DFT results

[r²SCAN+rVV10] orthorhombic NaAuTe (Pnma, #62): volume = 28 Å³ per atom [observed: NaAuTe (P63/mmc): volume = 25.54 Å³/atom (diffraction)]
[r²SCAN] cubic Li₃N: density = 1.89 g/cm³, energy above competing phases = 146 meV/atom, cohesive energy = 2.68 eV/atom [observed: Li3N (P6/mmm): density = 1.3 g/cm³]